Calculated properties

orthorhombic Ta$_{2}$O$_{5}$ (Pmm2) was studied in r2SCAN meta-GGA, where its volume per atom equals 12 A^3/atom. In experiments on Ta2O5 (Pmmm), the volume is 12.73 Å³/atom (diffraction).
Within r2SCAN meta-GGA, orthorhombic SnPbTe$_{2}$ (Pmma) is found to have a theoretical E$_{gap}$ of 0.0 eV.